DFT results

Within DFT-HSE06, Mg2GaAl3O8 (R3m) is found to have a strong-absorption onset (α = 10 μm⁻¹) of 6.866 eV, a reflectance at 589 nm of 6.423 %, an optical constant n at 589 nm of 1.679, an extinction coefficient at 589 nm of 0.000, an optical constant n at 193 nm of 1.874 and an extinction coefficient at 193 nm of 0.106.

Within DFT-PBEsol, ZnSe (C222) is found to have a strong-absorption onset (α = 10 μm⁻¹) of 2.762 eV, a reflectance at 589 nm of 32.27 %, an optical constant n at 589 nm of 3.614, an extinction coefficient at 589 nm of 0.230, an optical constant n at 193 nm of 1.565 and an extinction coefficient at 193 nm of 2.248. Measurements on ZnSe (F-43m) find a refractive index of 2.61 (at 600 nm).

Sb4SiSe4S4 (Imm2) was studied in DFT-PBEsol, where its strong-absorption onset (α = 10 μm⁻¹) equals 1.544 eV, its reflectance at 589 nm equals 43.03 %, its optical constant n at 589 nm equals 4.614, its extinction coefficient at 589 nm equals 0.936, its optical constant n at 193 nm equals 1.257 and its extinction coefficient at 193 nm equals 1.829.

Cs2AgCuBr3Cl3 (Fmm2) was studied in DFT-r2SCAN, where its strong-absorption onset (α = 10 μm⁻¹) equals 0.249 eV, its reflectance at 589 nm equals 13.13 %, its optical constant n at 589 nm equals 1.384, its extinction coefficient at 589 nm equals 0.830, its optical constant n at 193 nm equals 2.044 and its extinction coefficient at 193 nm equals 0.341.

Within DFT-HSE06, CoAsP (P2_1/c) is found to have a strong-absorption onset (α = 10 μm⁻¹) of 1.499 eV, a reflectance at 589 nm of 44.40 %, an optical constant n at 193 nm of 1.994 and an extinction coefficient at 193 nm of 2.767.

Within MN15, Sr8SnPbO12 (R-3) is found to have a strong-absorption onset (α = 10 μm⁻¹) of 5.928 eV, a reflectance at 589 nm of 8.399 %, an optical constant n at 589 nm of 1.816, an extinction coefficient at 589 nm of 0.000, an optical constant n at 193 nm of 2.061 and an extinction coefficient at 193 nm of 0.387.

Within DFT-PBEsol, KAlS2 (C2/c) is found to have a strong-absorption onset (α = 10 μm⁻¹) of 4.423 eV, a reflectance at 589 nm of 13.28 %, an optical constant n at 589 nm of 2.147, an extinction coefficient at 589 nm of 0.000, an optical constant n at 193 nm of 2.549 and an extinction coefficient at 193 nm of 1.400.

wurtz-stannite Ag2HgGeS4 was studied in MS0, where its strong-absorption onset (α = 10 μm⁻¹) equals 2.281 eV, its reflectance at 589 nm equals 24.57 %, its optical constant n at 589 nm equals 2.916, its extinction coefficient at 589 nm equals 0.358, its optical constant n at 193 nm equals 2.221 and its extinction coefficient at 193 nm equals 1.350.

Within N12, the point defect Al_Ga^0 in InGa2Al5N8 (C222) (supercell of 32 atoms) is found to have a strong-absorption onset (α = 10 μm⁻¹) of 4.008 eV, a reflectance at 589 nm of 16.38 %, an optical constant n at 589 nm of 2.360, an extinction coefficient at 589 nm of 0.000, an optical constant n at 193 nm of 2.788 and an extinction coefficient at 193 nm of 1.254.

ScInCr2O8 (P-3m1) was studied in DFT-r2SCAN, where its strong-absorption onset (α = 10 μm⁻¹) equals 1.693 eV, its reflectance at 589 nm equals 27.07 %, its optical constant n at 589 nm equals 1.942, its extinction coefficient at 589 nm equals 1.413, its optical constant n at 193 nm equals 2.298 and its extinction coefficient at 193 nm equals 1.265.

Within SCAN, BeHg3S4 (P-43m) is found to have a strong-absorption onset (α = 10 μm⁻¹) of 2.269 eV, a reflectance at 589 nm of 27.13 %, an optical constant n at 589 nm of 3.125, an extinction coefficient at 589 nm of 0.373, an optical constant n at 193 nm of 2.256 and an extinction coefficient at 193 nm of 1.503.

Within DFT-PBEsol, wurtzite BeO (P6_3mc) is found to have a strong-absorption onset (α = 10 μm⁻¹) of 7.703 eV, a reflectance at 589 nm of 7.782 %, an optical constant n at 589 nm of 1.774, an extinction coefficient at 589 nm of 0.000, an optical constant n at 193 nm of 1.966 and an extinction coefficient at 193 nm of 0.000. As measured, BeO (P63mc) has a refractive index of 1.719 (hexagonal, 293 K).

Within MVS, Cu3PS4 (I-42m) is found to have a strong-absorption onset (α = 10 μm⁻¹) of 2.095 eV, a reflectance at 589 nm of 34.39 %, an optical constant n at 589 nm of 3.763, an extinction coefficient at 589 nm of 0.505, an optical constant n at 193 nm of 2.312 and an extinction coefficient at 193 nm of 1.486.

LaScO4 (Cm) was studied in DFT-PBEsol, where its strong-absorption onset (α = 10 μm⁻¹) equals 3.788 eV, its reflectance at 589 nm equals 16.34 %, its optical constant n at 589 nm equals 2.357, its extinction coefficient at 589 nm equals 0.000, its optical constant n at 193 nm equals 2.371 and its extinction coefficient at 193 nm equals 1.434.

B4AsP3 (P-43m) was studied in DFT-r2SCAN, where its strong-absorption onset (α = 10 μm⁻¹) equals 3.672 eV, its reflectance at 589 nm equals 27.06 %, its optical constant n at 589 nm equals 3.168, its extinction coefficient at 589 nm equals 0.015, its optical constant n at 193 nm equals 3.405 and its extinction coefficient at 193 nm equals 4.334.

MgP4 (P2_1/c) was studied in GW (G0W0 from r2SCAN), where its strong-absorption onset (α = 10 μm⁻¹) equals 2.944 eV, its reflectance at 589 nm equals 28.57 %, its optical constant n at 589 nm equals 3.294, its extinction coefficient at 589 nm equals 0.076, its optical constant n at 193 nm equals 2.665 and its extinction coefficient at 193 nm equals 2.440.

ZrMo2O8 (C2/c) was studied in DFT-r2SCAN, where its strong-absorption onset (α = 10 μm⁻¹) equals 3.705 eV, its reflectance at 589 nm equals 17.29 %, its optical constant n at 589 nm equals 2.424, its extinction coefficient at 589 nm equals 0.000 and its optical constant n at 193 nm equals 2.038.

Within HLE17, Ca2MgV2O8 (R-3m) is found to have a strong-absorption onset (α = 10 μm⁻¹) of 3.729 eV, a reflectance at 589 nm of 13.85 %, an optical constant n at 589 nm of 2.185, an extinction coefficient at 589 nm of 0.000, an optical constant n at 193 nm of 1.923 and an extinction coefficient at 193 nm of 1.066.

beta-MgMoO4 (C2/m) was studied in HLE17, where its strong-absorption onset (α = 10 μm⁻¹) equals 3.967 eV, its reflectance at 589 nm equals 13.05 %, its optical constant n at 589 nm equals 2.131, its extinction coefficient at 589 nm equals 0.000, its optical constant n at 193 nm equals 1.950 and its extinction coefficient at 193 nm equals 0.689. Experiment gives MgMoO4 (C2/m) a refractive index of 1.84 (powder, at 589 nm, greatest principal value, grain immersion in white light).

Within DFT-PBEsol, Ag2B2TeSe3 (P1) is found to have a strong-absorption onset (α = 10 μm⁻¹) of 2.217 eV, a reflectance at 589 nm of 37.29 %, an optical constant n at 589 nm of 4.116, an extinction coefficient at 589 nm of 0.280, an optical constant n at 193 nm of 1.910 and an extinction coefficient at 193 nm of 1.990.

CsHg2TlSe4 (I222) was studied in PBEsol+D3(BJ), where its strong-absorption onset (α = 10 μm⁻¹) equals 1.938 eV, its reflectance at 589 nm equals 37.58 %, its optical constant n at 589 nm equals 3.887, its extinction coefficient at 589 nm equals 1.014, its optical constant n at 193 nm equals 1.718 and its extinction coefficient at 193 nm equals 1.569.

Within DFT-HSE06, YAgZrS4 (Imma) is found to have a strong-absorption onset (α = 10 μm⁻¹) of 3.071 eV, a reflectance at 589 nm of 22.44 %, an optical constant n at 589 nm of 2.797, an extinction coefficient at 589 nm of 0.093, an optical constant n at 193 nm of 2.383 and an extinction coefficient at 193 nm of 1.300.

Within DFT-PBEsol, Fe2Si7GeAs3P5 (P1) is found to have a strong-absorption onset (α = 10 μm⁻¹) of 1.692 eV, a reflectance at 589 nm of 49.53 %, an optical constant n at 589 nm of 5.427, an extinction coefficient at 589 nm of 1.305, an optical constant n at 193 nm of 1.213 and an extinction coefficient at 193 nm of 2.993.

Within MS-B86bl, Ag4SnSiS2Te4 (Cm) is found to have a strong-absorption onset (α = 10 μm⁻¹) of 0.778 eV, a reflectance at 589 nm of 30.76 %, an optical constant n at 589 nm of 3.314, an extinction coefficient at 589 nm of 0.732, an optical constant n at 193 nm of 1.679 and an extinction coefficient at 193 nm of 1.771.